With HSE06, we obtain for La2InAl (space group P4/mmm) an electronic DOS in a window of about ±0.2 eV centered on the Fermi energy of 0.311 states/eV per atom, an average Fermi velocity of 5.092 10⁵ m/s, a G_VRH of 29.88 GPa, an E_Hill of 75.37 GPa, an elastic stiffness constant C11 of 71.87 GPa and an elastic stiffness constant C12 of 43.20 GPa.

With HSE06, we obtain for tetragonal SiS2 (space group I-42d) a theoretical direct band gap of 4.350 eV.

With LDA (VWN), we obtain for Sc2LaSi3 (space group P4/mmm, tetragonal) (in the LaSc2Al3 lattice) an electronic DOS in a window of about ±0.2 eV centered on the Fermi energy of 0.986 states/eV per atom.

With PET-OMat-S (machine-learned potential), we obtain for Li2Na2Cs4TeSe3 (space group Fmm2, orthorhombic) (at 3 gigapascals) (remark: without LO-TO splitting) a top zone-centre optical mode of 307 1/cm.

Experimentally, PbS (Fm-3m) has a band gap of 0.41 eV (direct). With HSE06, we obtain for galena (PbS) (space group Fm-3m) a theoretical band-gap energy of 0.86 eV.

With HSE12s+SOC, we obtain for ScCaSe2 (space group R-3m, rhombohedral) an electronic DOS in a window of about ±0.2 eV centered on the Fermi energy of 0.396 states/eV per atom and an average Fermi velocity of 5.596 10⁵ m/s.

Experiment gives AgSc (Pm-3m) a formation enthalpy of -52.5 kJ/mol, or -0.272 eV/atom. Calculations on AgSc (space group Cmcm, orthorhombic) with r²SCAN yield an enthalpy of formation of -0.24 eV per atom.

With r²SCAN, we obtain for RbIBr2 (space group P63/mmc) a theoretical direct band gap of 2.242 eV.

Calculations on Sr6SiGeO2 (space group Imm2, orthorhombic) (at 1 gigapascals) with PET-OMAD-S (machine-learned potential) (remark: without LO-TO splitting) yield a top zone-centre optical mode of 365 1/cm.

Calculations on Pb3Ga2La4Ge3 (space group C2, monoclinic) with WC yield an electronic DOS in a window of about ±0.4 eV centered on the Fermi energy of 0.496 states/eV per atom.

With PBEsol, we obtain for Rh4TaMg3 (space group R-3m, rhombohedral) an electronic DOS in a window of about ±0.2 eV centered on the Fermi energy of 0.283 states/eV per atom, a G_VRH of 80.12 GPa, an E_Hill of 205.7 GPa, an elastic stiffness constant C11 of 273.8 GPa, an elastic stiffness constant C12 of 110.8 GPa and an elastic stiffness constant C13 of 93.31 GPa.

With PET-MAD-S 1.6 (machine-learned potential), we obtain for Pb2GeTe2F2 (space group P-4m2, tetragonal) (remark: without LO-TO splitting) a top zone-centre optical mode of 223 1/cm.

Calculations on Zn5CdS4Se2 (space group P3m1, trigonal) (at 0.5 gigapascals) with PBEsol yield a total (electronic + ionic) dielectric constant of 9.5.

With WC, we obtain for NbWTiC3 (space group P3m1, trigonal) a theoretical band-gap energy of 0.00 eV.

With RS-DDH, we obtain for SiCl3 (space group R-3, rhombohedral) a theoretical band-gap energy of 8.36 eV.

Measurements on unstrained NbS2 (3-layer polytype, R3m) find a highest zone-centre phonon of 450 cm⁻¹ (Raman spectroscopy). Calculations on 2H-niobium disulfide (under uniaxial strain of +2% in the [11-20] direction) with rVV10 (remark: without LO-TO splitting) yield a top zone-centre optical mode of 379 1/cm.

With LAK, we obtain for ordered CaS0.5Se0.5 (space group P4/mmm, tetragonal) (-1.5% biaxial strain parallel to (001)) a theoretical band-gap energy of 2.88 eV.

With HSE06, we obtain for Ga2TiMg (space group P4/mmm, tetragonal) (under uniaxial strain of +0.8% in the [001] direction) (remark: without LO-TO splitting) a top zone-centre optical mode of 328 1/cm.

Calculations on Sn4Cu2Fe (space group I4/mmm, tetragonal) with PBEsol yield an electronic DOS in a window of about ±0.2 eV centered on the Fermi energy of 0.458 states/eV per atom.

With r²SCAN, we obtain for AlB2P3 (space group P3m1) (+1.5% uniaxial strain along [0001], other dimensions held) a total energy per atom referenced to zero strain of 3.202 meV atom⁻¹ and an axial stress under uniaxial loading (tensile positive) of 4.839 GPa.

With HSE06, we obtain for Y4Si2N (space group I4/mmm) (remark: doubtful: it includes the strain energy of another functional's geometry) an enthalpy of formation of -1.02 eV per atom.

Calculations on TiW3 (space group P4/mmm, tetragonal) with PET-OMAD-S (machine-learned potential) yield an elastic stiffness constant C44 of 74.25 GPa, a ν_VRH of 0.361, a polycrystalline longitudinal sound velocity of 4.605 km s⁻¹, a transverse wave speed cT in a polycrystalline solid of 2.151 km s⁻¹ and a θD from the mean sound velocity of 288.9 K.

Calculations on PtNi3Ti (space group Cm, monoclinic) with r2SCAN+rVV10 yield an enthalpy of formation of -0.41 eV per atom.

With LDA, we obtain for Sn7C (space group Pmm2) an electronic DOS in a window of about ±0.2 eV centered on the Fermi energy of 0.211 states/eV per atom.

With TPSS, we obtain for AgNi3 (space group Pm-3m, cubic) (in the Ni3In lattice) an electronic DOS in a window of about ±0.2 eV centered on the Fermi energy of 1.201 states/eV per atom, an average Fermi velocity of 2.754 10⁵ m/s, a spin polarization near the Fermi level of -68.52 % and a largest local spin magnetic moment μ_spin of 0.544 μB.

With RS-DDH, we obtain for Zr2Sn2PtS10 (space group P-3m1) (at 0.5 GPa) a theoretical direct band gap of 1.890 eV.

With MACE-MPA-0 (machine-learned potential), we obtain for rutile ruthenium dioxide (+3.6% shear, axes [110] and [001]) a total energy per atom referenced to zero strain of 3.661 meV atom⁻¹ and a shearing stress of 2.971 GPa.

With LDA, we obtain for ordered Sn0.1Si0.3Ge0.6 (space group Cm, monoclinic) (at 8 gigapascals) a theoretical band-gap energy of 0.17 eV.

With r²SCAN, we obtain for Ag2LaSrSi2 (space group P-3m1, trigonal) (in the SrLaAg2Ge2 lattice) an electronic DOS in a window of about ±0.2 eV centered on the Fermi energy of 0.585 states/eV per atom.

Calculations on NiCo4 (space group I4/m, tetragonal) with TM yield an electronic DOS in a window of about ±0.4 eV centered on the Fermi energy of 1.029 states/eV per atom, a spin polarization near the Fermi level of -69.40 % and a largest local spin magnetic moment μ_spin of 1.734 μB.

Calculations on zinc-blende MgSe (space group F-43m) (+3% biaxial strain in the (001) plane, other dimensions held) with LDA (remark: without LO-TO splitting) yield a top zone-centre optical mode of 256 1/cm.

With PBEsol, we obtain for YFrSe2 (space group R-3m, rhombohedral) a bulk modulus B of 39 GPa.